Simulation summary

formula & symmetry & system & measured & functional & remark & top optical phonon [cm-1] \\
\hline
Na$_{2}$PbCl$_{4}$ & Cmmm, #65 & - & - & DFT (PBEsol) & without LO-TO splitting & 196 \\
Ca$_{3}$Al$_{2}$Te$_{6}$ & R3, #146 & -2% biaxial strain in the (0001) plane & - & r2SCAN meta-GGA & doubtful: it relaxed to a cell whose proportions differ from the given one's by over 8%; without LO-TO splitting & 332 \\
CsRbCd2P2 & P4mm & -0.8% biaxial strain in the (001) plane & - & PET-MAD-S 1.6+D3(BJ) (machine-learned potential) & without LO-TO splitting & 253 \\
Ba$_{2}$LaTaO$_{6}$ & Fm-3m, #225 & - & - & DFT (PBEsol) & without LO-TO splitting & 820 \\
MoNb$_{2}$N$_{3}$ & Cm, #8 & - & - & PET-OMAD-S (machine-learned potential) & without LO-TO splitting & 555 \\
Zr2SSe2Te & Cm & -1% uniaxial strain along [010] & - & rVV10 & without LO-TO splitting & 286 \\
chalcopyrite CdGeAs2 & I-42d & - & highest zone-centre phonon = 274 cm⁻¹ (at room temperature, by Raman scattering, on a slice of an ingot) & DFT (PBEsol) & without LO-TO splitting & 259 \\
Rb2Hg2TeSe & C2/m & - & - & DFT (PBEsol) & without LO-TO splitting & 240 \\
Sn$_{2}$Ge$_{2}$PAs$_{3}$ & C2, #5 & - & - & PET-OMAD-S (machine-learned potential) & without LO-TO splitting & 338 \\
KCoO$_{2}$ & P4/nmm, #129 & - & - & r2SCAN meta-GGA & not the ground state; without LO-TO splitting & 780 \\
TiPtHg & P4/nmm, #129 & +3.6% shear strain between [100] and [001] & - & MACE-MPA-0 (machine-learned potential) & without LO-TO splitting & 190 \\
TiPtS$_{2}$Se$_{2}$ & P-3m1, #164 & at 1.5 GPa & - & BEEF-vdW & without LO-TO splitting & 323 \\